DFT results

When a 2D form of TiSSe (P3m1) (2 layers) is calculated with DFT-LDA, the cleavage energy is 0.31 J/m².

When a (1 0 0)-oriented Ga$_{3}$NAs$_{2}$ surface (I$\bar{4}$m2) (3.8 Å film) is calculated with DFT (PBE), the mean distance to the nearest neighbour is 2.169 Å, the distance between the film's outermost nuclei is 3.784 Å and the shortest distance between two atoms is 1.863 Å.

When Ga substituting for Pb in Rb2PbCl6 (Fm-3m) (1 in 4) is calculated with r2SCAN meta-GGA (remark: doubtful: the cell's symmetry or starting geometry may have kept it from a lower structure), the mean distance from the doped site to its 6 nearest neighbours is 2.362 Å.

We ran PET-OMAD-S (machine-learned potential) on a (11$\bar{2}$0)-oriented LiCuPb surface (P6$_{3}$/mmc) (9.3 Å film) and found that its surface energy is 0.66 J/m².

When neutral interstitial S in NbS$_{2}$ (P6$_{3}$/mmc) (24-atom cell) is calculated with PBE+D3(BJ), the largest shift of a host atom is 2.464 Å.

When the (11-20) surface of LiRh (P-6m2) (3.9 Å film) is calculated with DFT (PBEsol) (remark: doubtful), the density of states within about 0.2 eV of the Fermi level is 1.252 states/eV per atom.

We ran DFT (PBE) on the (110) surface of CoNiGeSi (Pmm2) (6.7 Å film) and found that its work function is 4.69 eV.

We ran DFT (PBE) on CsMoFeP2 (I-4m2) and found that its density of states within about 0.2 eV of the Fermi level is 0.894 states/eV per atom, its spin polarisation near the Fermi level is -43.90 % and its largest spin moment on one atom is 2.197 μB.

When a Bi-for-Te substitution in a sheet of MoSTe (1 in 12) is calculated with r2SCAN meta-GGA (remark: doubtful), the work function is 5.95 eV.

We ran DFT-LDA on PbSnSSe (R3m) (remark: doubtful: it includes the strain energy of another functional's geometry) and found that its formation energy is -0.59 eV per atom.

When a (0 0 1)-oriented B20 MnGe surface (4.8 Å film) is calculated with DFT (PBE), the surface energy is 1.21 J/m².

We ran AM05 on a Sn-for-Ga substitution in CuPt-type In$_{0.5}$Ga$_{0.5}$As (1 in 7) (remark: doubtful: it includes the strain energy of another functional's geometry) and found that its substitution energy is 0.89 eV.

We ran PET-OMat-S+D3(BJ) (machine-learned potential) on the (110) surface of rock-salt CsCl (Fm-3m) (12.5 Å film) and found that its surface energy is 0.26 J/m².

We ran DFT (PBE) on the (001) surface of rock-salt ScN (Fm-3m) (9.0 Å film) and found that its ionization potential is 3.52 eV.

When GaAs is calculated with CHGNet 0.3.0 (machine-learned potential), the longitudinal speed of sound in a polycrystal is 2.133 km/s, the transverse speed of sound in a polycrystal is 1.175 km/s and the elastic Debye temperature is 135.7 K. Experiment gives GaAs (F-43m) a longitudinal speed of sound of 5150 m/s, a transverse speed of sound of 3.35 km/s (single crystal, 300 K, piezoelectrically active shear mode) and a Debye temperature of 360 K (effective value at 300 K).

When Ru2GeSi (P21) is calculated with MS2, the calculated smallest direct gap is 0.391 eV. Experiment gives RuSi0.5Ge0.5 (alloy, P213) a band gap of 0.2 eV (electrical transport).